DFT results

[optB88-vdW] AlIn2N3 [Immm, orthorhombic]: hole mass (harmonic mean over directions) = 0.543 m_e
[DFT (PBE)] V2WTiO8 [Pm]: density of states within about 0.4 eV of the Fermi level = 0.388 states/eV per atom, spin polarisation near the Fermi level = 69.21 %
[DFT (r2SCAN)] PtRuNi2Si4 [Pm]: density of states within about 0.2 eV of the Fermi level = 0.269 states/eV per atom
[DFT-LDA] CsCl-type AlRu, (001)-plane biaxial strain: +2.4% (remark: without LO-TO splitting): highest zone-center phonon frequency = 312 cm⁻¹
[PBE+D3(BJ)] SnWS3Se [P3m1, trigonal], (0001)-plane biaxial strain: -1%: density of states within about 0.2 eV of the Fermi level = 0.284 states/eV per atom, energy relative to the unstrained cell = 2.424 meV/atom, mean in-plane stress, positive in tension = -1.928 GPa
[revPBE] Ni3Fe [C2/m], +0.5% biaxial strain in the (001) plane: volume = 11.4 Å³ per atom [measured: unstrained Ni3Fe (Pm-3m): volume 11.14 Å³/atom (diffraction)]
[GLLB-SC] GeC3O8 [C2], +4.5% biaxial strain in the (001) plane, other dimensions held: hole mass (harmonic mean over directions) = 2.514 m_e
[HSE06@PBE] Sn2SbS2Br3 [Cmc21, orthorhombic]: calculated band gap = 1.39 eV